First-principles data

Task: estimate the DFT (r2SCAN) result for trigonal potassium sodium fluoride (K2Na5F) [P-3m1].
Answer: ΔE_f -0.69 eV atom⁻¹

Task: estimate the r²SCAN+rVV10 result for cubic F3 N1 [I-43m].
Answer: ΔE_f -0.56 eV atom⁻¹

Q: What does r²SCAN+rVV10 give for metamunirite (NaVO3)?
A: The ΔE_f is -2.51 eV atom⁻¹.
When NaVO3 (phase not stated) is measured, the formation enthalpy is -1145 kJ/mol (monoclinic).

Q: What does DFT (r2SCAN) give for hexagonal chromium phosphide (CrP) [P-6m2]?
A: The ΔE_f is -0.39 eV atom⁻¹.
In experiments on CrP (Pnma), the formation enthalpy is -124 kJ/mol, or -0.643 eV per atom (give or take 0.044, at 298 K, by chemical transport).

Q: What does HSE06+D3 give for trigonal Pt1 S6 Se2 Sn3 [P-3m1]?
A: The ΔE_f is -0.48 eV atom⁻¹.

Task: estimate the DFT (r2SCAN) result for tetragonal intermetallic Ta2W3Sn2 [I4/mmm].
Answer: ΔE_f 0.14 eV atom⁻¹

Task: estimate the r²SCAN+rVV10 result for ScAsSe2S [Pnma].
Answer: ΔE_f -1.09 eV atom⁻¹

Q: What does DFT (r2SCAN) give for hexagonal N3 Sc4 Si1 [P63/mmc]?
A: The ΔE_f is -1.78 eV atom⁻¹.